| Compound | Symmetry | Case | Theory | Theoretical bandgap energy [eV] | observed |
|---|---|---|---|---|---|
| cubic double perovskite Ba2BiTaO6 | - | - | PBEsol | 2.57 | Ba2BiTaO6 (R-3): band gap = 3.2 eV (film, 40 nm, optical absorption) |
| Zn3Bi2S2Cl8 | C2/m | -1.5% biaxial strain in the (001) plane | PBE+D3(BJ) | 2.71 | - |
| Ru3Pt | Pmm2, no. 25 | -0.8% [010] uniaxial strain | r2SCAN | 0.00 | - |
| ZrVH3 | Cmcm, no. 63 | constrained to the ZrCoH3 lattice | PBEsol | 0.00 | - |